Mn₂SrP₂O₁₀ (Fddd, no. 70) by r²SCAN -> magnetic moment per atom 0.40 μB/atom
V₃TiO₈ (P2/m, no. 10), -0.5% biaxial strain in the (001) plane by rSCAN -> magnetic moment per atom 0.25 μB/atom
GaAlTi₂O₆ (R3, no. 146), +3% biaxial strain in the (0001) plane by vdW-DF-cx -> magnetic moment per atom 0.20 μB/atom
PdCoFe₂ (P4/mmm, no. 123) by LDA -> magnetic moment per atom 1.91 μB/atom
Na6Mn2O7 (Pc) by r²SCAN -> magnetic moment per atom 0.40 μB/atom
Ni₂Ir₃Ag (P3m1, no. 156) by PBE -> magnetic moment per atom 0.27 μB/atom
TlCu6VO8 (Imm2) by PBE+U -> magnetic moment per atom 0.23 μB/atom
manganese(II) niobate (P4₂/mnm, no. 136) by PBE -> magnetic moment per atom 0.56 μB/atom
CoLaSrO₄ (Cmcm, no. 63) by PW91 -> magnetic moment per atom 0.24 μB/atom
CrCd₂O₄ (I4/mmm, no. 139) by PBE -> magnetic moment per atom 0.28 μB/atom
RuSnBa₂O₆ (Fm3̄m, no. 225) by RPBE -> magnetic moment per atom 0.27 μB/atom
Co₃Pt₃Fe₂ (P4mm, no. 99) by LDA -> magnetic moment per atom 1.39 μB/atom
PtCo7Si4 (Pmm2) by PBE -> magnetic moment per atom 0.15 μB/atom
FeNi (I4₁/amd, no. 141) by r²SCAN -> magnetic moment per atom 1.79 μB/atom [observed: Fe0.5Ni0.5 (alloy, Fm-3m): saturation moment per atom = 1.69 μB (experimental value quoted from Swartzendruber et al.)]
Mn3SnN (P-4m2) by HSE06 -> magnetic moment per atom 0.00 μB/atom [observed: Mn3SnN (perovskite, Pm-3m): saturation moment per atom = 0.396 μB (ferromagnetic, per Mn atom)]
MnFeNi6 (P4/mmm), +1.6% biaxial strain in the (001) plane by PBE -> magnetic moment per atom 1.24 μB/atom
PrKH₂ (P3̄m1, no. 164), at 1.5 GPa by LDA (VWN) -> magnetic moment per atom 0.64 μB/atom
W₂CuLi₂O₈ (P1̄, no. 2), +3% uniaxial strain along [100], other dimensions held by PBE -> magnetic moment per atom 0.08 μB/atom
Sr2CoFeF9 (P21) by PBE+U -> magnetic moment per atom 0.15 μB/atom
TiCr₂S₄ (C2/m, no. 12), +2% uniaxial strain along [001], other dimensions held by HSE06 -> magnetic moment per atom 0.86 μB/atom
MnLiAs (P4/nmm, no. 129), +1% biaxial strain in the (001) plane, other dimensions held by PBE -> magnetic moment per atom 0.00 μB/atom
YGdSi₄ (I4̄m2, no. 119) by r²SCAN -> magnetic moment per atom 1.16 μB/atom
Hf₂FeKF₁₁ (Cm, no. 8) by PBE+U -> magnetic moment per atom 0.27 μB/atom
NiPb₂Ge₂O₇ (P2₁2₁2, no. 18) by PBE+U -> magnetic moment per atom 0.17 μB/atom